ReTe2Cl12 in P-1, no. 2, +1.2% strain applied along the [001] axis / rev-vdW-DF2 / average volume per atom 26.9 Å^3/atom [observed: unstrained ReTe2Cl12 (R-3): volume = 28.20 Å³/atom (diffraction)]
NbSr4Sb3O14 in Cm, no. 8 / DFT-PBEsol / average volume per atom 14.0 Å^3/atom
SnNS3 in R-3, no. 148 / rev-vdW-DF2 / average volume per atom 19.9 Å^3/atom
RhGeS in P21/c / SCAN / average volume per atom 16.3 Å^3/atom
C16H10HgN4S4 in C2, no. 5, external pressure of 1 GPa / r2SCAN+D3(BJ) / average volume per atom 11.4 Å^3/atom [observed: C16H10HgN4S4 (C2) at ambient pressure: volume = 12.51 Å³/atom (105 K, diffraction)]
B19 AuTi, -1.5% strain applied along the [010] axis / DFT-r2SCAN / average volume per atom 16.8 Å^3/atom [observed: unstrained AuTi (Pm-3m): volume = 17.23 Å³/atom (diffraction)]
BiLa4SbSe2 in P2/m, no. 10 / DFT-PBEsol / average volume per atom 30.8 Å^3/atom
V4Ta3 in I4/mmm, no. 139 / DFT-PBEsol / average volume per atom 15.0 Å^3/atom
C3H3N7S3 in P-1, no. 2 / HSE06+D3 / average volume per atom 14.3 Å^3/atom
ZnPd3Mg4 in R-3m, no. 166 / optPBE-vdW / average volume per atom 16.6 Å^3/atom
HfScNO2 in I212121, no. 24 / DFT-PBEsol / average volume per atom 12.0 Å^3/atom
PtAg3 in I4/mmm / DFT-HSE06 / average volume per atom 16.9 Å^3/atom
Mo2AgLuO8 in P-3m1, no. 164, external pressure of 5 GPa / DFT-r2SCAN / average volume per atom 15.2 Å^3/atom
SnPb2S3 in Pmmn, no. 59 / DFT-r2SCAN / average volume per atom 26.6 Å^3/atom
GaHf3N2 in Immm, no. 71 / DFT-PBEsol / average volume per atom 13.9 Å^3/atom
tungsten (W) in I4/mmm, no. 139 / DFT-HSE06 / average volume per atom 16.2 Å^3/atom [observed: W (Im-3m): volume = 15.85 Å³/atom (298 K, diffraction)]
CoW4Nb5 in P4/mmm, no. 123, +3% biaxial strain parallel to (100) / DFT-r2SCAN (remark: not the ground state; doubtful) / average volume per atom 16.9 Å^3/atom
Cu2SrO2 in I41/amd, no. 141, +1.5% biaxial strain parallel to (110) / rigid-ion Morse (force field) (remark: doubtful: it relaxed to a cell whose proportions differ from the given one's by over 8%) / average volume per atom 13.8 Å^3/atom
Ba2Ca2Zn2AsPBi2 in Cm / DFT-r2SCAN / average volume per atom 29.5 Å^3/atom
Al3Ga2InAs6 in R3, no. 146 / MS1 / average volume per atom 23.9 Å^3/atom
SnSc2CdO6 in R3, no. 146, +0.5% strain applied along the [0001] axis / PET-OMat-S (machine-learned potential) / average volume per atom 12.8 Å^3/atom
Zn4MgSTe4 in I-4m2, no. 119, +1.5% strain applied along the [110] axis / DFT-r2SCAN / average volume per atom 27.6 Å^3/atom
ReKBr6 in R-3, no. 148, -3% biaxial strain parallel to (0001) / DFT-r2SCAN / average volume per atom 32.3 Å^3/atom
magnesium metaborate (MgB2O4) in I4/m, no. 87 / DFT-PBEsol / average volume per atom 9.4 Å^3/atom